Calculated properties

With r2SCAN, we obtain for MgTi₅Mn₄ (#123) an elastic constant C44 of 56.9 GPa. With r2SCAN, we obtain for HfTi₄Os (#12) an Os quadrupolar coupling constant C_Q (absolute value) of 166 MHz and a highest ν_NQR(Os) of 85.7 MHz. Calculations on hole transport in 2H-molybdenum(IV) telluride with r2SCAN+SOC (remark: The undoped crystal's own electrons and holes change the coefficient by 10 μV/K or more up to 10¹⁹ per cm³ at 900 K, and the second set's often at heavier doping and lower temperature too. Those values, of which some even have their sign reversed, hang on the gap, and on giving electrons and holes the same relaxation time. r2SCAN usually makes a gap too narrow. HSE06 gives these bands a gap of 1.15 eV) yield a Seebeck coefficient at 900 K and a carrier concentration of 1e+18 cm⁻³ of -31 uV/K. Calculations on a film of CaPb₃ on AlGaAs₂ (110) with r2SCAN with HSE06 band edges (remark: this method failed its lab check) yield a p-type barrier height of 0.71 eV. With r2SCAN, we obtain for the 193Ir Mössbauer spectrum of YMnIr (Imma) a quadrupole splitting ΔE_Q of Ir of -3.60 mm/s, an iridium electric field gradient (V_zz) of -23.2 ×10²¹ V/m² and an EFG asymmetry (Ir) of 0.19. Calculations on CaAl2SiO4(OH)4 (I41/a) (at 300 K) with r2SCAN yield a frequency ω at which the normalized cumulative κ_L of 100 nm grains reaches 90% of 343 cm-1. Measurements on PbVO3Cl (Pnma) find a band gap of 2.25 eV (powder, diffuse reflectance). With G0W0@r2SCAN, we obtain for PbVO₃Cl (#62) (after r2SCAN+rVV10 structural relaxation) a theoretical E_g of 3.54 eV. With r2SCAN+rVV10 and r2SCAN, we obtain for Sr3GeSe4 (Pmm2) a polaron mass for electrons of 1.4 m₀. With r2SCAN, we obtain for a-Fe₇₈Zr₁₀B₁₂ (remark: a learned potential made the glass; the density missed its lab check) an elastic modulus of 123.240 GPa, a mean coordination by solid-angle shells of 12.305 and a mean bond length by solid-angle shells of 2.586 Å. Calculations on MgCoSi₂O₆ (#15) with r2SCAN+U shifted to the HSE06 gap yield a refractive index n (λ → ∞) of 1.71, an electronic contribution to the dielectric constant of 2.91, a real refractive index (589 nm) of 1.72, a long-wavelength birefringence of 0.019, a refractive-index anisotropy at 589 nm of 0.020 and a reciprocal dispersive power of 64. With r2SCAN, we obtain for HfCoPdZn (#216) an asymptotic Curie temperature of 165 K. With r2SCAN with HSE06 band edges, we obtain for vanadium replacing Mg in wurtzite-derived Mg₂PN₃ a (2+/3+) triple donor level above the valence band of 0.08 eV. Calculations on Ir-193 Moessbauer spectrometry of TiFeIrSn (#216) with r2SCAN yield a quadrupole splitting ΔE_Q of Ir of -0.15 mm/s, an iridium electric field gradient (V_zz) of -0.96 ×10²¹ V/m² and an EFG asymmetry (Ir) of 0.00. With r2SCAN+SOC, we obtain for Ra2CrF6 (Cmce) a μ_orb of Cr (spins ∥ b) of -0.014 Bohr magnetons. With HSE06+SOC, we obtain for CdZnGe₂P₄ (#82) a Seebeck tensor component S_cc at 900 K without doping of -124 uV/K. Calculations on YFeCuGe2 (I-4m2) with r2SCAN+SOC yield a Fe orbital magnetic moment (spin quantization axis along c) of 0.068 Bohr magnetons and an orbital magnetic moment of iron with spins along [110] of 0.064 Bohr magnetons. With r2SCAN+U+rVV10, we obtain for CrH₂Br₆ (#15) a chromium electric field gradient (V_zz) of 0.87 ×10²¹ V/m², an EFG asymmetry (Cr) of 0.65 and a hydrogen electric field gradient (V_zz) of 1.75 ×10²¹ V/m². Calculations on HgNi2TeO6 (R3) with r2SCAN yield a Curie point T_c of 125 K, a molecular-field ordering temperature of 202 K, an asymptotic Curie temperature of -219 K and a total magnon bandwidth W_mag of 55 meV. Calculations on CaRuBN (#129) with r2SCAN yield a daylight transmittance of a 10 nm film of 39 %. With r2SCAN+rVV10, we obtain for LaYC (#12) a magnetization of 0.023 T and a spin polarization at E_F of 17 %. With r2SCAN+rVV10 with HSE06 band edges, we obtain for the Ta(Te) defect in Te₂SO₇ (#31) (in the growth environment that most promotes this defect) (remark: further charges may be stable; The perfect crystal gains by a distortion that a defect or a carrier set off in another calculation, so it is probably unstable at 0 K, and these numbers are for the undistorted form) a formation energy with the Fermi level at midgap of 0.33 eV. With r2SCAN+rVV10, we obtain for Ag₂HgI₄ (silver tetraiodomercurate(II)) (#111) an EFG asymmetry (Ag) of 0.69, a mercury electric field gradient (V_zz) of 4.83 ×10²¹ V/m², an EFG asymmetry (Hg) of 0.00, a Hg quadrupolar coupling constant C_Q (absolute value) of 45.2 MHz and a highest ν_NQR(Hg) of 22.6 MHz. Calculations on the Znᵢ defect in MgZnO₂ (#26) (in the growth environment that most promotes this defect) with r2SCAN with HSE06 band edges (remark: further charges may be stable) yield a formation energy E_f of the defect with charge +1 for a Fermi level at the top of the valence band of 0.94 eV. Calculations on Pd₁₄AuIn (#38) with r2SCAN yield a gold electric field gradient (V_zz) of 10.5 ×10²¹ V/m², an EFG asymmetry (Au) of 0.31, an Au quadrupolar coupling constant C_Q (absolute value) of 139 MHz and a highest ν_NQR(Au) of 70.7 MHz. With r2SCAN with HSE06 band edges, we obtain for the C(O) defect in BaSiO₃ (barium metasilicate) (#166) (lattice site 9e (0.5, 0, 0), growth environment where the defect forms most readily) (remark: further charges may be stable) a formation energy E_f of the defect with charge +4 for a Fermi level at the top of the valence band of -5.43 eV and a formation energy E_f of the defect with charge +3 for a Fermi level at the top of the valence band of -3.26 eV. With r2SCAN, we obtain for Sr₅Pb₃F (#140) a density of states at the Fermi level with spin-orbit coupling of 0.60 per eV per atom. Calculations on KMn₈O₁₆ (#2) with HSE06 yield a theoretical E_g of 0.45 eV. Calculations on La₃NiPd (#12) with r2SCAN yield a worst-axis ρ_0λ of 45.7 ×10⁻¹⁶ Ω m². With r2SCAN+SOC, we obtain for Bi₃W₂SbO₁₂ (#1) an intrinsic σ/τ along the most conductive axis at 900 K of 5.9e-05 ×10¹⁸ per Ω m s, a second-largest eigenvalue of the σ/τ tensor at zero doping and 900 K of 4.2e-05 ×10¹⁸ per Ω m s and an undoped electrical conductivity over relaxation time along the third principal axis at 900 K of 2.1e-06 ×10¹⁸ per Ω m s. Calculations on a random solid solution of Mn₀.₃₇₅Mg₀.₆₂₅Te (#186) with r2SCAN+rVV10 yield a total spin moment per atom of 0.00 Bohr magnetons per atom. With r2SCAN, we obtain for Ir-193 Moessbauer spectrometry of IrInGe (#62) a quadrupole splitting ΔE_Q of Ir of -2.25 mm/s, an iridium electric field gradient (V_zz) of -14.0 ×10²¹ V/m² and an EFG asymmetry (Ir) of 0.50. Calculations on MnCoP₂ (#26) with r2SCAN+SOC yield an orbital moment μ_L of Mn for spins parallel to the a axis of 0.022 Bohr magnetons, an orbital moment μ_L of Co for spins parallel to the a axis of 0.014 Bohr magnetons, a μ_orb of Mn (spins ∥ b) of 0.018 Bohr magnetons and a μ_orb of Co (spins ∥ b) of 0.012 Bohr magnetons.